Calculated properties

HfRu2P2 in I4/mmm by HSE06 → lowest optical phonon at the zone centre (negative if imaginary) 82.78 cm⁻¹
HfPtNiSi2 in I-4m2 by PET-OMat-S (machine-learned potential) → bulk modulus 177 GPa
eta-Mn3N2 in I4/mmm, -0.8% uniaxial strain along [001] by HSE06 → net moment 0.00 μB/atom
Cu2ZnSiS4 in Pc, +1% uniaxial strain along [100] by PET-OMat-S (machine-learned potential) → volume 18.5 Å³/atom; vs experiment: unstrained Cu2ZnSiS4 (Pmn21): volume 18.26 Å³/atom (296 K, diffraction)
MgGa2 in C2/c by LDA → density of states within about 0.2 eV of the Fermi level 0.383 states/eV per atom
MgGeO3 in P21/m, +3.6% biaxial strain in the (001) plane by rVV10 → lowest optical phonon at the zone centre (negative if imaginary) 83.70 cm⁻¹
HfZr2S6 in P-31m by LDA → volume 20.6 Å³/atom
AgCuHgSiSe4 in I-4 by PET-OMAD-S (machine-learned potential) → elastic constant C44 26.09 GPa, Poisson's ratio (Hill average) 0.355, longitudinal speed of sound in a polycrystal 3.717 km/s, transverse speed of sound in a polycrystal 1.763 km/s, elastic Debye temperature 206.2 K
AlGa2PAs2 in I-4m2 by HSEsol → volume 21.6 Å³/atom
HfSnO4 in I-4m2 by PBEsol → mean electronic relative permittivity 4.178, long-wavelength refractive index (mean over directions) 2.044, birefringence (extraordinary less ordinary index) 0.013
Pt2AuZn3 in P4/mmm by MACE-MPA-0 (machine-learned potential) → volume 15.1 Å³/atom
Ga4P2AsSb in P3m1, -2% axial strain in the [1-100] direction by SG4 → lowest optical phonon at the zone centre (negative if imaginary) 38.34 cm⁻¹
NaO in P63/mmc, at 3 GPa by LC-ωPBE → theoretical band gap 9.96 eV
HfZr2NbN4 in Pmm2 by PBEsol+DMFT → largest lasting moment of a d shell in the paramagnet 0.091 μB, largest instantaneous moment of a d shell 1.591 μB, mass enhancement of the quasiparticles 1.030
ZrSi in Pm-3m by r2SCAN → density of states within about 0.2 eV of the Fermi level 1.345 states/eV per atom, mean Fermi velocity 3.262 10⁵ m/s, energy relative to the Cmcm structure 673.9 meV/atom
Ca4CdAs in P4/mmm by HISS → density of states within about 0.2 eV of the Fermi level 0.300 states/eV per atom
Ca6Cu2AuBi3 in Immm by HISS → volume 27.4 Å³/atom
CdSiPBi in I212121, +2.4% uniaxial strain along [010] by LDA → lowest optical phonon at the zone centre (negative if imaginary) 32.59 cm⁻¹
K2YBiSe4 in P2/m by mBEEF (remark: doubtful) → hole mass (harmonic mean over directions) 0.966 m_e
Ta2NbC2Si in I4mm by PET-MAD-S 1.6 (machine-learned potential) (remark: without LO-TO splitting) → top optical phonon 618 cm-1
CdMg2Zn2Se5 in R3m by PBEsol → mean electron mass 0.11 m_e
NaInSeTe in R3m by vdW-DF-C09 → mean electron mass 0.11 m_e
monoclinic Ga2O3, (001) in-plane biaxial strain of +2% by r²SCAN+D3(BJ)-ATM → mean electronic relative permittivity 3.822, long-wavelength refractive index (mean over directions) 1.955; vs experiment: unstrained Ga2O3 (C2/m): electronic permittivity 3.7 (from n squared), refractive index 1.92 (at 589 nm)
Ca2OTe in P4/nmm by LDA → bulk modulus 62 GPa
Ti2Sn2TeS3Se4 in P1 by MACE-MPA-0 (machine-learned potential) → transverse speed of sound in a polycrystal 1.371 km/s, elastic Debye temperature 142.5 K
InAlSSe in Pm by r²SCAN+D3(BJ) → theoretical band gap 1.58 eV
Ni3Sn2Pb in R32 by r²SCAN+rVV10 → density of states within about 0.4 eV of the Fermi level 0.496 states/eV per atom
NbN in Pm-3m by r2SCAN → density 6.970 g/cm³, mean distance to the nearest neighbour 2.122 Å, lattice constant a 4.244 Å, mean distance from the N site to its 4 nearest neighbours 2.122 Å; vs experiment: NbN (cubic, Fm-3m): density 8.36 g/cm³ (theoretical density)
TiMoN in P4/mmm by PBEsol → volume 11.7 Å³/atom
Sc4As3S in Cmmm by PET-MAD-S 1.6 (machine-learned potential) → shear modulus (Hill average) 58.87 GPa, Young's modulus (Hill average) 143.6 GPa, Poisson's ratio (Hill average) 0.219, longitudinal speed of sound in a polycrystal 5.991 km/s, transverse speed of sound in a polycrystal 3.592 km/s, elastic Debye temperature 436.9 K
Ta4Ni7Ir in C2/m by r2SCAN → density 13.95 g/cm³, mean distance to the nearest neighbour 2.592 Å, lattice constant a 7.436 Å, lattice constant b 7.374 Å, lattice constant c 6.056 Å, β of the conventional cell 107.9 °
Na2MoBr6 in R-3 by LDA (remark: doubtful: it includes the strain energy of another functional's geometry) → energy of formation -1.23 eV/atom